Calculated properties

crystal	space group	case	experiment	method	calculated band gap [eV]
InGaN₂ (indium gallium nitride)	No. 115	+1% biaxial strain in the (100) plane	In0.5Ga0.5N (alloy, wurtzite, P63mc): band gap 1.75 eV (film, 295 K, optical absorption)	PBEsol	0.20
W-Ti-Cu-Al compound W₂Ti₂CuAl₃	No. 99	-	-	HSE06	0.00